DFT results

silicon(IV) selenide (Ibam), at 4 GPa by rVV10 => volume 24.1 Å³/atom; vs lab value: SiSe2 (Ibam) at ambient pressure: volume 28.25 Å³/atom (diffraction)